First-principles data

PBE gives CuS2 (Pnnm) (uniaxial strain ∥ [100]: +1.5%, transverse dimensions constant) a DOS near E_F (about ±0.2 eV) of 0.452 states/eV per atom, a strain energy E_s of 1.423 meV per atom and a uniaxial stress (tension positive) of 2.019 GPa. r2SCAN+D3(BJ) gives CuCl2 (P-3m1) a magnetization M of 0.33 μ_B/atom. LDA+SOC gives AuLiGa2 (Fm-3m) a theoretical band-gap energy of 0.00 eV. rSCAN gives LaYCF (R3m) a density of states at the Fermi level of 0.373 states/eV per atom and a ⟨v_F⟩ of 5.107 10⁵ m/s. PBE predicts that Cd2HgS3 (Imm2) has a Voigt–Reuss–Hill shear modulus of 16.78 GPa, a modulus of elasticity (Hill average) of 45.49 GPa, a Poisson's ratio (Voigt–Reuss–Hill average) of 0.356, a speed of sound (longitudinal, polycrystalline) of 3.702 km/s and an isotropic aggregate V_S of 1.752 km/s. MACE-MPA-0 (machine-learned potential) predicts that MgZnO2 (P3m1) has an energy relative to the P4mm phase of -36.90 meV per atom. PBEsol gives In3P2Sb (C222) a configurational energy (I-4m2 ordering taken as zero) of -0.639 meV per atom. PBEsol predicts that Na2SrV4O12 (P4/nbm) has a length of lattice vector a of 10.55 angstrom, a cell parameter along the c axis of 4.994 angstrom, a calculated density of 3.162 g/cc, an average nearest-neighbour interatomic distance of 1.808 angstrom, a shortest V–neighbor distance in the first coordination shell of 1.651 angstrom and a longest V–neighbour distance in the first coordination sphere of 1.796 angstrom. In experiments on Na2SrV4O12 (P4/nbm), a = 10.634, c = 4.962 Å (powder diffraction). PBE gives CaTaO3 (Pm-3m) (+1.5% uniaxial strain along [110], other dimensions held) a theoretical band-gap energy of 0.00 eV. r2SCAN gives MgInAlO4 (R3m) (uniaxial strain ∥ [1-100]: +2%, transverse dimensions constant) a strain energy E_s of 3.667 meV per atom and a uniaxial stress (tension positive) of 5.204 GPa. r2SCAN gives MgBe2P2 (P-3m1) a V/N of 14.3 Å³ per atom. PBEsol predicts that InGaAlSb3 (Imm2) (-0.5% [001] uniaxial strain) has a wavenumber of the lowest-lying optical phonon at the Brillouin zone centre (negative if imaginary) of 41.01 cm-1. PBE gives simple cubic Ge a V/N of 20.2 Å³ per atom. In the lab, Ge (Fd-3m) shows a volume of 22.64 Å³/atom (298 K, diffraction). SevenNet-0 (machine-learned potential) predicts that BaAl2ZrO6 (Imm2) has a V/N of 11.2 Å³ per atom. PET-MAD-S 1.6 (machine-learned potential) predicts that Ti2SiGe (Pmmm) has a V/N of 15.2 Å³ per atom. rev-vdW-DF2 predicts that PdMoTe4 (P-3m1) has a V/N of 25.3 Å³ per atom. PBEsol predicts that CaS3 (Pmm2) has a V/N of 20.8 Å³ per atom. PBE+U predicts that LiYFeF6 (Cc) has a largest local spin magnetic moment μ_spin of 3.790 Bohr magnetons. rev-vdW-DF2 gives PbSnS2 (Cm) a smallest separation between any lead atom and another atom of 2.913 angstrom. LDA gives HfN (P63/mmc) (optimized at 5 GPa, initially NiAs-type) a DOS near E_F (about ±0.2 eV) of 0.380 states/eV per atom. PBE+D3(BJ) predicts that ZrTe2 (P-3m1) (biaxially strained by -1% in the (0001) plane) has a strain perpendicular to the (0001) plane of 0.477 %. GFN1-xTB (tight binding) predicts that NbMoS4 (P2/m) (under 1 GPa pressure) has a DOS near E_F (about ±0.2 eV) of 0.747 states/eV per atom. PBE predicts that Fe2Co3PdNi2 (Pmm2) ([001]–[010] shear strain: +1.2%) has a DOS near E_F (about ±0.2 eV) of 0.779 states/eV per atom, a spin polarization near the Fermi level of -59.20 %, a largest local spin magnetic moment μ_spin of 2.839 Bohr magnetons, a strain energy E_s of 0.681 meV per atom and a shear stress τ of 1.552 GPa. r2SCAN predicts that HfVMn (Imma) has a DOS near E_F (about ±0.2 eV) of 0.584 states/eV per atom. revPBE predicts that Al2Cu (P-3m1) has a V/N of 14.9 Å³ per atom. In the lab, Al2Cu (I4/mcm) shows a volume of 14.96 Å³/atom (diffraction). PET-OMat-S+D3(BJ) (machine-learned potential) predicts that Hg4Te3Se (P-43m) (remark: without LO-TO splitting) has an ω_max(Γ) of 148 cm-1. PBE+D3(BJ) predicts that In2AlTe2S2 (P3m1) has a length of lattice vector a of 4.239 angstrom, a cell parameter along the c axis of 12.26 angstrom, a calculated density of 5.011 g/cc, an average nearest-neighbour interatomic distance of 2.627 angstrom, a shortest Te–neighbor distance in the first coordination shell of 2.723 angstrom and a longest Te–neighbour distance in the first coordination sphere of 3.005 angstrom. PBE+U gives MgCr2F10 (C2) a magnetization M of 0.00 μ_B/atom. EAM (force field) predicts that Fe4PtNi3 (C2/m) has a V/N of 11.4 Å³ per atom. PBEsol predicts that HfFe6Ge6 (P6/mmm) (no spin) has a length of lattice vector a of 4.994 angstrom, a cell parameter along the c axis of 7.755 angstrom, a calculated density of 9.412 g/cc and an average nearest-neighbour interatomic distance of 2.434 angstrom. As measured, HfFe6Ge6 (P6/mmm) has a = 5.016, c = 8.038 Å (diffraction). LDA gives SnPtS4 (P3m1) a harmonic average of the effective mass of holes over crystal directions of 1.323 m₀. PET-MAD-S 1.6+D3(BJ) (machine-learned potential) predicts that Al3PAs2 (P3m1) has a V/N of 21.8 Å³ per atom.